Computed values

crystal	symmetry	theory	remark	result	observed
BiTeI	P3m1	r²SCAN	-	formation enthalpy -0.42 eV per atom	formation enthalpy = -82.58 kJ/mol (298 K, EMF data of Aliev and Babanly 2008)
cubic potassium tetracyanocadmate (K2Cd(CN)4)	No. 227	rVV10	-	stiffness matrix element C33 22.8 GPa; stiffness matrix element C44 1.7 GPa; stiffness matrix element C66 1.7 GPa	-
Tb3Fe5O12 garnet	-	vdW-DF3-opt2	-	stiffness matrix element C33 254 GPa; stiffness matrix element C44 68.5 GPa; stiffness matrix element C66 68.5 GPa	-
alpha-germanium selenide	No. 62	PBE0	-	formation enthalpy -0.21 eV per atom	formation enthalpy = -50.3 kJ/mol (298.15 K, fluorine combustion calorimetry)
monoclinic Cd1 Ge2 Na2 Se6	No. 9	revPBE+D3	-	calculated minimum vertical gap between the valence and conduction bands 1.47 eV	-
monoclinic Pt3 Ta1	No. 11	BLYP	-	average volume per atom 16.7 Å³ per atom	volume = 15.35 Å³/atom (diffraction)
magnetite (Fe3O4)	Fd-3m	r2SCANh	-	calculated minimum vertical gap between the valence and conduction bands 0.28 eV	-
T′-neodymium cuprate	-	HSE06	in its own antiferromagnetic order; 4f moments left out	net magnetization 0.00 μB per atom	-
D03 trimanganese silicide	-	RPBE	-	formation enthalpy -0.31 eV per atom	formation enthalpy = -137 kJ/mol (298 K)
face-centered cubic platinum	-	AM05	-	bulk modulus K 290 GPa	bulk modulus = 278.3 GPa (fcc)
monoclinic Cs2 Hg3 I8	No. 8	r²SCAN	-	lattice constant a 7.516 Å; b lattice parameter 22.346 Å; cell parameter along the c axis 7.921 Å; β angle 109.52 °	-
rhombohedral Bi2Te3	R-3m	PET-MAD (a learned potential that was trained on r2SCAN), at its own relaxed structure and not DFT's	-	average volume per atom 36.2 Å³ per atom	volume = 33.87 Å³/atom (diffraction)
3R-zirconium dichloride	-	PET-OMATPES (a learned potential that was trained on r2SCAN), at its own relaxed structure and not DFT's	-	average volume per atom 22.5 Å³ per atom	volume = 21.33 Å³/atom (diffraction)
brown phase BaNd2CuO5	-	BLYP	in its own antiferromagnetic order; 4f moments left out	net magnetization 0.00 μB per atom	-
orthorhombic molybdenum borocarbide (Mo2BC)	No. 63	RPBE	-	longitudinal sound velocity 8.05 km/s; transverse sound velocity 4.63 km/s; Debye characteristic temperature 696 K	Debye temperature = 529 K (complex orthorhombic, calorimetric, nominal composition)
sodium beta-alumina (NaAl11O17)	-	LAK	-	bulk modulus K 166 GPa	bulk modulus = 150 GPa (β-Al2O3)